| Crystal | Symmetry | System | Functional | Remark | Result | observed |
|---|---|---|---|---|---|---|
| CaPdO3 | P6322 | - | GGA-PBEsol | - | calculated E_g 1.64 eV | - |
| rocksalt aluminum nitride | - | -0.8% uniaxial strain along [111] | r²SCAN | - | average volume per atom 8.1 A^3/atom | unstrained AlN (P63mc): volume 10.43 Å³/atom (diffraction) |
| orthorhombic CsCuS | Cmcm, orthorhombic | - | PET-OMat-S (machine-learned potential) | - | average volume per atom 34.5 A^3/atom | - |
| trigonal HfW₂O₈ (hafnium tungstate) | P3̄m1, trigonal | +1.6% biaxial strain in the (0001) plane | HSE06+D3 | doubtful: two programs disagree under rVV10 | c-axis lattice parameter 5.990 Å; crystal density 6.122 g/cm3; out-of-plane strain ε_⊥ for the (0001) orientation -3.234 % | - |
| tetragonal BeHgS₂ | P4̄m2, tetragonal | - | PET-MAD-S 1.6 (machine-learned potential) | - | ΔE_f -0.67 eV atom⁻¹ | - |
| tetragonal HfTiO₄ (hafnium titanate) | I4₁md, tetragonal | - | GGA-PBEsol | - | calculated minimum direct band gap 2.579 eV | - |
| Sc2ZnGeO6 | R3 | - | vdW-DF3-opt1 | - | hole effective mass m_h* harmonically averaged over directions 1.533 mₑ | - |
| Ta2TiIr | Fm-3m | - | HSE12s | - | average volume per atom 16.0 A^3/atom | - |
| tetragonal AsBaBiMn₂ | I4mm, tetragonal | - | M06-SX | not the ground state | calculated E_g 0.00 eV | - |
| tetragonal Al₅As₄Sb | I4̄m2, tetragonal | - | HSE | - | calculated E_g 1.77 eV | - |
| tetragonal AgCa₁₀Cu | I4/mmm, tetragonal | +2.4% biaxial strain in the (110) plane | GGA-PBEsol | - | frequency of the lowest Γ-point optical mode (negative values denote imaginary frequencies) 41.58 cm⁻¹ | - |
| Zr3TiO | Pm-3m | - | GGA-PBEsol | - | average DOS within approximately ±0.2 eV of the Fermi level 0.839 states/eV per atom; polycrystalline shear modulus in the Voigt-Reuss-Hill approximation 73.47 GPa; aggregate Young's modulus Y (VRH) 188.3 GPa; elastic stiffness c11 237.2 GPa; elastic stiffness c12 96.78 GPa; elastic stiffness c44 75.74 GPa | - |